{"formula": "LaYH4", "sg": "P4/mmm", "case": "1 + 1 superlattice", "xc": "vdW-DF-C09", "formation energy from the elements [eV per atom]": -0.80}
{"formula": "tetragonal MoPd₄", "sg": "I4/m", "xc": "DFT-r2SCAN", "DOS within ~0.2 eV of E_F [states/eV per atom]": 0.791}
{"formula": "tetragonal Ge₁₃C", "sg": "I-4m2", "xc": "DFT-PBEsol", "softest optical mode frequency at q = 0 (negative if unstable) [1/cm]": 47.83}
{"formula": "tetragonal RbTaAs₂", "sg": "I-42d", "xc": "TASK", "CBM effective mass [m_0]": 0.48}
{"formula": "CaGe2Zn2", "sg": "I4/mmm", "xc": "DFT-r2SCAN", "density [g/cm^3]": 5.473, "average nearest-neighbor distance ⟨d_NN⟩ [Å]": 2.665, "lattice parameter a [Å]": 4.254, "average distance from the Ge site to its 5 nearest neighbors [Å]": 2.537, "experiment": "a = 4.21, c = 10.85 Å"}
{"formula": "trigonal CaMg₂P₂", "sg": "P-3m1", "xc": "DFT-PBEsol", "CBM effective mass [m_0]": 0.39}
{"formula": "triclinic Cu₃Ag₃O₂", "sg": "P1", "xc": "DFT-HSE06", "enthalpy of mixing ΔH_mix from the P-31m end members Ag₃O and Cu₃O [meV atom⁻¹]": 20.58}
{"formula": "triclinic RbVOBr₃Cl", "sg": "P1", "xc": "DFT-HSE06", "theoretical band gap [eV]": 2.05}